DFT results

r2SCAN run on trigonal Al₃PSb₂ in P3m1, no. 156 finished: average volume per atom = 26.3 Å³/atom
Stillinger-Weber (force field) run on rhombohedral Cd₅S₂Se₃ in R3m, no. 160, under biaxial strain of -0.5% in the (0001) plane finished: average volume per atom = 26.3 Å³/atom
HISS run on tetragonal GaAlIn₂Se₄ in I-42m, no. 121 finished: average volume per atom = 25.9 Å³/atom
HISS run on monoclinic Cd₄Mg₂TeSSe₄ in C2/m, no. 12 finished: average volume per atom = 22.5 Å³/atom
PBEsol run on tetragonal HgIrCu₂ in P4/mmm, no. 123 finished: average volume per atom = 14.0 Å³/atom
r2SCAN run on NaCl-type scandium monoselenide finished: average volume per atom = 20.4 Å³/atom [lab value: volume = 20.09 Å³/atom (diffraction)]
LDA run on Al5PBi2Sb2 in R3m, +0.8% biaxial strain in the (0001) plane finished: average volume per atom = 28.3 Å³/atom
PBEsol+D3(BJ) run on tetragonal AlGaIn₂Ca in I-4m2, no. 119 finished: average volume per atom = 22.9 Å³/atom
MS-PBEl run on tetragonal AlScN₂ in P4/nmm, no. 129 finished: average volume per atom = 10.2 Å³/atom
PBEsol run on hexagonal Rh₂Sc₃Mg₃ in P-62m, no. 189 finished: average volume per atom = 19.3 Å³/atom
PBEsol run on AlZr₂C MAX phase in P6₃/mmc, no. 194 finished: average volume per atom = 17.0 Å³/atom
WC run on tetragonal Zn₂AgMgSe₄ in I-42m, no. 121 finished: average volume per atom = 23.9 Å³/atom
MACE-MPA-0 (machine-learned potential) run on monoclinic Zn₃LiKO₄ in Cm, no. 8 finished: average volume per atom = 13.0 Å³/atom
PBEsol run on tetragonal GaInAu₂Te₄ in I-42m, no. 121 finished: average volume per atom = 31.1 Å³/atom
MACE-MPA-0 (machine-learned potential) run on PtSn in Pnma finished: average volume per atom = 20.1 Å³/atom [lab value: PtSn (P63/mmc): volume = 19.81 Å³/atom (diffraction)]
LAK run on tetragonal AuV₂Ti₂ in I4/mmm, no. 139 finished: average volume per atom = 16.0 Å³/atom